formula & symmetry & case & lab value & theory & remark & result \\
\hline
Cd$_7$ZnSe$_5$Te$_3$ & P3m1, no. 156 & neutral tellurium-on-cadmium antisite (Te$_\text{Cd}$) (site 7 of 7), 48-atom host supercell, chemical potentials taken from the elemental phases & - & DFT-PBEsol & - & formation energy E$_f$ 2.32 eV \\
Sr4Mg3Al & P4/mmm & - & - & DFT (LDA) & - & density of states within about 0.4 eV of the Fermi energy 0.801 states/eV per atom \\
intermetallic CoNi & - & (001) film, approximately 8 Å in thickness, {10-11}-oriented in the parent hexagonal frame, manganese in place of the outermost cobalt & - & DFT-PBEsol & - & density of states within about 0.2 eV of the Fermi energy 1.335 states/eV per atom; spin polarisation near the Fermi level -47.64 %; max. atomic spin moment m$_s$ 3.151 μB \\
intermetallic Sc$_5$ZrRh$_4$ & P4/mmm, no. 123 & titanium on the scandium site (Ti$_\text{Sc}$) (site 1 of 3), 1/20 substitution & - & PET-OMat-S (machine-learned potential) & - & substitution energy 0.62 eV \\
LaPdGe$_2$Si & - & (100) film, ≈11-Å-thick layer with the outermost La substituted by Y, indices in the ordered crystal's lattice basis & - & DFT (r2SCAN) & - & density of states within about 0.2 eV of the Fermi energy 0.285 states/eV per atom \\
intermetallic Mn$_3$CuIn$_4$ & I4/mmm, no. 139 & - & - & PBEsol+SOC & not the ground state & density of states within about 0.4 eV of the Fermi energy 0.612 states/eV per atom; max. atomic spin moment m$_s$ 3.023 μB; magnitude of the largest atomic orbital magnetic moment 0.020 μB \\
intermetallic Mg$_3$Zn$_2$Sn & P4/mmm, no. 123 & neutral zinc-on-tin antisite (Zn$_\text{Sn}$), supercell size: 54 atoms & - & HSEsol & - & density of states within about 0.4 eV of the Fermi energy 0.306 states/eV per atom \\
titanium tin platinum sulfide TiSnPtS$_6$ & Cm, no. 8 & sheet, 2L & - & r2SCAN+rVV10 & - & harmonic mean of the directional hole effective masses 0.373 m0 \\
MgSc2SnO6 & R3 & Zn substituting for Mg, 1 in 4 & - & PET-OMat-S (machine-learned potential) & - & substitution energy 2.85 eV \\
(110)-oriented intermetallic La$_2$InGa surface & P4/mmm, no. 123 & 8.0 Å thick layer & - & DFT-PBEsol & - & electron work function 3.40 eV \\
Mg$_5$STe$_2$Se$_2$ & Cm, no. 8 & - & - & DFT-PBEsol & - & electron effective mass m* 0.19 m0 \\
Cd$_8$S$_7$Se & Pmm2, no. 25 & neutral vacancy on the cadmium sublattice (V$_\text{Cd}$) (site 1 of 6), 32-atom host supercell, chemical potentials taken from the elemental phases & - & WC & doubtful: it includes the strain energy of another functional's geometry & formation energy E$_f$ 3.87 eV \\
scandium iron silicide Sc$_3$FeSi$_3$ & C2/m, no. 12 & - & - & mBEEF & - & density of states within about 0.4 eV of the Fermi energy 0.582 states/eV per atom \\
La6RuSn2 & P-62m & (10-10) surface, 21.8 Å film & - & DFT (r2SCAN) & - & average distance from each atom to its closest neighbor 3.138 Å; film thickness (nucleus to nucleus) 20.78 Å; minimum distance between any two atoms 2.835 Å \\
potassium silver cadmium sulfide KAgCdS$_2$ & P2/c, no. 13 & neutral silver-on-cadmium antisite (Ag$_\text{Cd}$), supercell size: 30 atoms & undoped KAgCdS2 (alloy, P-3m1): band gap = 1.92 eV (diffuse reflectance) & DFT-PBEsol & - & calculated largest E$_g$ near the Fermi energy 1.500 eV; calculated energy gap between occupied and unoccupied states 0.000 eV \\
GeBi$_4$Te$_7$ & P-3m1, no. 164 & bromine on the tellurium site (Br$_\text{Te}$) (site 3 of 4), 1/21 substitution & - & rVV10 & - & substitution energy -0.42 eV \\
PdGaO2 & R-3m & - & - & PBEsol+DMFT & - & calculated bandgap 0.00 eV \\
intermetallic ZrTi$_3$Pd$_{12}$ & P-3m1, no. 164 & - & - & r2SCAN+SOC & - & density of states within about 0.4 eV of the Fermi energy 0.443 states/eV per atom; formation energy referenced to the P63/mmc phases of TiPd$_3$ and ZrPd$_3$ 7.780 meV per atom \\
Hg$_6$Zn$_3$Cd$_3$Se$_4$Te$_8$ & C2, no. 5 & - & - & DFT (LDA) & doubtful: it includes the strain energy of another functional's geometry & formation energy referenced to the Pmm2 phases of Hg$_3$Zn$_3$Se$_2$Te$_4$ and Hg$_3$Cd$_3$Se$_2$Te$_4$ -2.519 meV per atom \\
LaTaN$_2$O & Fmmm, no. 69 & - & - & hybrid DFT (HSE06) & - & power reflection coefficient at 589 nm 26.93 %; n at 589 nm 3.104; imaginary refractive index (589 nm) 0.388; n at 193 nm 2.243; imaginary refractive index (193 nm) 1.349 \\
BeMg2Te2Se & Cm & - & - & PET-OMAD-S (machine-learned potential) & - & E$_{form}$ -0.69 eV per atom \\
calcium scandium molybdenum oxide Ca$_2$ScMoO$_6$ & C2/m, no. 12 & - & - & MACE-MPA-0 (machine-learned potential) & - & compression modulus 148 GPa \\
Sc$_3$SiN & - & (100) film, ≈9-Å-thick layer with the outermost Sc substituted by Lu, indices in the ordered crystal's lattice basis & - & hybrid DFT (HSE06) & - & calculated bandgap 0.00 eV \\
Hf2Nb3TiC6 & C2/m & (100) surface, 14.3 Å film & - & hybrid DFT (HSE06) & - & calculated bandgap 0.00 eV \\
intermetallic Ta$_2$Nb$_2$Ru$_5$Co & Cm, no. 8 & - & - & DFT (LDA) & - & calculated bandgap 0.00 eV \\
intermetallic LaPdAl$_{11}$ & C2/m, no. 12 & cobalt on the palladium site (Co$_\text{Pd}$), 1/4 substitution & - & DFT-PBEsol & - & substitution energy 0.57 eV \\
(110)-oriented intermetallic CoCu$_3$Al surface & I4mm, no. 107 & 3.8 Å thick layer & - & DFT (r2SCAN) & - & surface formation energy 1.62 J/m^2 \\
TiPtS$_2$Se$_2$ & Pm, no. 6 & antimony on the selenium site (Sb$_\text{Se}$) (next to 1 Pt and 2 Ti), 1/8 substitution & - & hybrid DFT (HSE06) & - & calculated energy gap between occupied and unoccupied states 0.000 eV \\
scandium aluminum oxide Sc$_3$AlO & Pm-3m, no. 221 & neutral aluminum-on-scandium antisite (Al$_\text{Sc}$), 40-atom host supercell, chemical potentials taken from the elemental phases & - & vdW-DF2 & doubtful: it includes the strain energy of another functional's geometry & formation energy E$_f$ 1.64 eV \\
Ti$_3$Zr$_2$C$_2$N$_3$ & C2/m, no. 12 & - & - & DFT-PBEsol & - & atomic volume 10.7 Å3/atom \\
Nb4Mo8IrRh3 & Cm & - & - & DFT-PBEsol & - & atomic volume 15.5 Å3/atom \\
Mg2HgSe3 & Cc & - & - & DFT-PBEsol & without LO-TO splitting & highest Γ-point phonon frequency 292 cm^-1 \\